Computed values

Q: What does evGW0@r²SCAN give for BeHg3S4 in I-42m (-1% biaxial strain in the (001) plane)?
A: The calculated smallest valence-to-conduction band gap at the same k-point is 1.378 eV.

Task: estimate the LDA result for In3Sc5N8 in Immm.
Answer: calculated smallest valence-to-conduction band gap at the same k-point 0.753 eV

Task: estimate the TPSSh result for RbPBr6 in C2/m (+3% biaxial strain in the (001) plane, other dimensions held).
Answer: calculated smallest valence-to-conduction band gap at the same k-point 1.532 eV

Task: estimate the HISS result for Cd8Se5Te3 in P3m1.
Answer: calculated smallest valence-to-conduction band gap at the same k-point 1.248 eV

Q: What does HSE06 give for BaCaGe2O6 in Fm-3m (on the lattice of BaSrGe2O6)?
A: The calculated smallest valence-to-conduction band gap at the same k-point is 1.495 eV.

Q: What does sX-LDA give for CaIn2PbBr6 in R3 (+3% uniaxial strain along [0001])?
A: The calculated smallest valence-to-conduction band gap at the same k-point is 3.501 eV.

Q: What does LDA give for InScN2 in P4/nmm (-0.75% biaxial strain in the (001) plane)?
A: The calculated smallest valence-to-conduction band gap at the same k-point is 0.476 eV.

Q: What does HSE06 give for SnCdPb2Te4 in R3m (+2% uniaxial strain along [0001], other dimensions held)?
A: The calculated smallest valence-to-conduction band gap at the same k-point is 1.113 eV, the elastic strain energy is 0.999 meV/atom and the tension-positive uniaxial stress is 0.539 GPa.

Task: estimate the HSE06 result for Ca2CdSe2F2 in P-4m2.
Answer: calculated smallest valence-to-conduction band gap at the same k-point 3.002 eV

Measurements on unstrained SnO2 (tetragonal, P42/mnm) find a band gap of 3.6 eV.
Q: What does LDA (VWN) give for rutile stannic oxide in P42/mnm (+3.6% shear strain between [001] and [110])?
A: The calculated smallest valence-to-conduction band gap at the same k-point is 1.022 eV.

Task: estimate the SCAN result for CsHS (cesium hydrogen sulfide) in I4mm.
Answer: calculated smallest valence-to-conduction band gap at the same k-point 3.322 eV

Experiment gives CdO (Fm-3m) a smallest direct gap of 2.3 eV (rocksalt, optical band gap).
Q: What does HSE06 give for CdO (cadmium(II) oxide) in Fm-3m?
A: The calculated smallest valence-to-conduction band gap at the same k-point is 2.264 eV.

Task: estimate the DSH+SOC result for NaAuBaSe2 in P2/c.
Answer: calculated smallest valence-to-conduction band gap at the same k-point 3.782 eV

Task: estimate the PBEsol0 result for Zn3HgMg2Te6 in P3m1 (on the lattice of Cd2HgZn3Te6).
Answer: calculated smallest valence-to-conduction band gap at the same k-point 1.932 eV

Task: estimate the r2SCAN result for IrNaK2H6 in Fm-3m (-1.6% biaxial strain in the (110) plane).
Answer: calculated smallest valence-to-conduction band gap at the same k-point 2.974 eV

Measurements on SrTiO3 (perovskite, Pm-3m) find a smallest direct gap of 3.75 eV (ellipsometry).
Task: estimate the TASK result for SrTiO3 (STO) in R-3.
Answer: calculated smallest valence-to-conduction band gap at the same k-point 4.641 eV

In experiments on GaAs0.75Sb0.25 (alloy, F-43m), the band gap is 1.08 eV (film, 300 K, photoemission).
Q: What does r²SCAN0 give for Ga4As3Sb in P-4m2?
A: The calculated smallest valence-to-conduction band gap at the same k-point is 1.881 eV.

Experiment gives MgZnO2 (alloy, P63mc) a band gap of 4.5 eV (film).
Q: What does HSE12s give for MgZnO2 in I41/amd (-0.8% uniaxial strain along [001])?
A: The calculated smallest valence-to-conduction band gap at the same k-point is 5.304 eV.

Measurements on unstrained AgInO2 (3-layer polytype, R-3m) find a smallest direct gap of 3.0 eV (powder, diffuse reflectance).
Task: estimate the HSE06 result for delafossite AgInO2 in R-3m (+1.2% uniaxial strain along [1-100]).
Answer: calculated smallest valence-to-conduction band gap at the same k-point 2.517 eV, elastic strain energy 0.951 meV/atom and tension-positive uniaxial stress 1.713 GPa

Task: estimate the HSE06 result for BiLi2NaI6 in R3.
Answer: calculated smallest valence-to-conduction band gap at the same k-point 3.530 eV

When Kr (Fm-3m) at ambient pressure is measured, the band gap is 11.6 eV (exciton series limit in absorption and reflection).
Q: What does ωB97X give for Kr in Pm-3n (at 6 GPa)?
A: The calculated smallest valence-to-conduction band gap at the same k-point is 13.15 eV.

Q: What does LDA give for KHF2 (potassium hydrogen difluoride) in R-3m?
A: The calculated smallest valence-to-conduction band gap at the same k-point is 6.645 eV.

Q: What does BLYP+D3 give for GeSiO4 in Cmmm (+1% biaxial strain in the (001) plane)?
A: The calculated smallest valence-to-conduction band gap at the same k-point is 2.880 eV.

Task: estimate the HSE06 result for PtZrS3Se in Cm.
Answer: calculated smallest valence-to-conduction band gap at the same k-point 1.319 eV

Q: What does optB88-vdW give for Y2H2SeS3 in Pm (-0.75% uniaxial strain along [010])?
A: The calculated smallest valence-to-conduction band gap at the same k-point is 2.133 eV.

Task: estimate the HSE06 result for GaAlN2 in P4/nmm (+1.6% biaxial strain in the (001) plane, other dimensions held).
Answer: calculated smallest valence-to-conduction band gap at the same k-point 3.255 eV

Task: estimate the r2SCAN result for Al2Se5 in I4/m (on the lattice of In2Se5).
Answer: calculated smallest valence-to-conduction band gap at the same k-point 1.986 eV

Q: What does SG4 give for LiSr2PO in P4/mmm (on the lattice of LiSr2AsO) (remark: doubtful: the gap is so narrow that the bands may be crossed or inverted)?
A: The calculated smallest valence-to-conduction band gap at the same k-point is 0.027 eV.

Task: estimate the r2SCAN result for AlScCdSe3Te in P1.
Answer: calculated smallest valence-to-conduction band gap at the same k-point 2.210 eV

When unstrained WO3 (P21/c) is measured, the smallest direct gap is 3.5 eV (direct optical gap, photoelectrochemical).
Q: What does HSE06 give for tetragonal tungsten(VI) oxide in P4/ncc (+3% uniaxial strain along [110])?
A: The calculated smallest valence-to-conduction band gap at the same k-point is 1.704 eV, the elastic strain energy is 13.80 meV/atom and the tension-positive uniaxial stress is 12.51 GPa.

Q: What does GW (G0W0@r²SCAN) give for Sr3Ti2SnO9 in P-3m1 (-1.2% uniaxial strain along [11-20])?
A: The calculated smallest valence-to-conduction band gap at the same k-point is 4.543 eV.

Q: What does HSE06 give for half-Heusler lithium zinc phosphide (-3% biaxial strain in the (111) plane)?
A: The calculated smallest valence-to-conduction band gap at the same k-point is 2.560 eV.